Computed values

Within PBEsol, KSePS in Cc is found to have a cell parameter a of 12.53 Å, a b of 6.209 Å, a unit-cell parameter c of 5.935 Å, a density of 2.673 g/cm3, a mean nearest-neighbour distance of 2.374 Å and an interaxial angle β in the conventional cell of 103.0 °. Within r2SCAN, MgZn2O3 in Imm2 is found to have a density of 4.763 g/cm3, a mean nearest-neighbour distance of 1.966 Å, a cell parameter a of 3.231 Å, a b of 9.663 Å, a unit-cell parameter c of 4.535 Å and an average of the 4 shortest interatomic distances from the O site of 1.972 Å. dehydroxylated pyrophyllite (Al2Si4O11) in P-1 (+2.25% biaxial strain in the (001) plane) was studied in SevenNet-0+D3(BJ) (machine-learned potential) (remark: without LO-TO splitting), where its highest-frequency Γ mode without LO–TO splitting equals 1049 1/cm. NaLiAl2Te4 in I-4 was studied in PBEsol, where its θD from elastic constants equals 152.5 K. Within rVV10, Sc2BrCl5 in P1 is found to have a calculated VBM–CBM gap of 3.15 eV. Within rMGGAC, Be4Te3O in P-43m is found to have a direction-averaged hole mass mh (harmonic mean) of 0.380 m0. Within r2SCAN+D3(BJ), CdLa2N2 in I4/mmm is found to have a DOS near EF (about ±0.2 eV) of 0.288 states/eV per atom. Mn2PtPd in P4/mmm was studied in PBEsol (remark: not the ground state), where its elastic stiffness constant C12 equals 95.20 GPa, its elastic stiffness constant C13 equals 158.3 GPa, its elastic stiffness constant C33 equals 214.9 GPa, its elastic stiffness constant C44 equals 105.4 GPa, its maximum spin magnetic moment on a single atom equals 3.871 μB and its ν (Hill average) equals 0.328. Experiment gives Mn2PtPd (P4/mmm) an ordered moment of 4.093 μB (L1_0 (CuAu-I type), Pt/Pd disordered, for Mn, 296 K, neutron powder diffraction). YScZr in P3m1 was studied in BEEF-vdW, where its calculated VBM–CBM gap equals 0.00 eV. Within HSE06, Au3CuAg2 in C2/m is found to have a heat of formation of -0.05 eV/atom. Within HSE06, CsLiSO4 in F-43m is found to have a calculated VBM–CBM gap of 7.10 eV. Within PBEsol, LiCaCoH6 in F-43m (ε_biax = +2% in the (110) plane) is found to have a calculated direct band gap of 1.856 eV. PF3 in Ama2 (at 1 GPa) was studied in PBEsol+D3(BJ) (remark: without LO-TO splitting), where its highest-frequency Γ mode without LO–TO splitting equals 792 1/cm. rock-salt ZrN in Fm-3m (under biaxial strain of +3% in the (111) plane, other dimensions fixed) was studied in r2SCAN, where its ab-plane electron-phonon resistivity at 300 K equals 20.09 uOhm cm, its phonon-limited resistivity along the c axis at 300 K equals 19.86 uOhm cm, its electron-phonon mass enhancement parameter λ equals 0.996 and its electronic MFP λe (T = 300 K) equals 3.671 nm. As measured, unstrained ZrN (Fm-3m) has an electron–phonon coupling constant of 0.627 (by McMillan's formula from the critical temperature). As measured, unstrained ZrN (cubic, Fm-3m) has a resistivity of 20 μΩ cm (293 K). As measured, unstrained ZrN (fcc, Fm-3m) has a resistivity of 21 μΩ cm. Within r2SCAN, CaSb2HfO6 in R3 (remark: doubtful) is found to have an εs of 8.5. TlHSnF6 in P1 was studied in SevenNet-0 (machine-learned potential), where its isotropic shear modulus μ (Hill approximation) equals 4.49 GPa, its aggregate Young's modulus Y (VRH) equals 11.51 GPa, its ν (Hill average) equals 0.281, its polycrystalline longitudinal elastic wave velocity vl equals 1.790 km s⁻¹, its transverse acoustic velocity vT in polycrystalline form equals 0.988 km s⁻¹ and its θD from elastic constants equals 126.1 K. Sr2MgZn in Cmmm was studied in LDA, where its DOS near EF (about ±0.4 eV) equals 0.792 states/eV per atom. MoAs2 in C2/m was studied in HSE06, where its cell volume per atom equals 16.5 Å^3/atom. Measurements on MoAs2 (C2) find a volume of 16.77 Å³/atom (diffraction). MgZnC4N4S4 in I-4 was studied in TM (remark: doubtful: it relaxed to a cell whose proportions differ from the given one's by over 8%), where its cell volume per atom equals 17.5 Å^3/atom. Within r2SCAN, WMoRu5Cu in Amm2 is found to have a bulk resistivity at room temperature of 29.5 uOhm cm. PbFeO3 in Pm-3m was studied in HSE06, where its DOS near EF (about ±0.2 eV) equals 0.112 states/eV per atom, its spin polarization around the Fermi energy equals 56.91 % and its maximum spin magnetic moment on a single atom equals 3.655 μB. When PbFeO3 (charge-ordered orthorhombic perovskite superstructure, Cmcm) is measured, the ordered moment is 3.8 μB (for Fe, 2 K, neutron powder diffraction). Within PBEsol, PdPtAuCu2 in Cm is found to have a heat of formation of -0.07 eV/atom. MgZr3N in Pmmm was studied in r2SCAN, where its cell volume per atom equals 19.1 Å^3/atom. Ti2N2O in I4/mmm was studied in HSE06, where its calculated direct band gap equals 2.128 eV.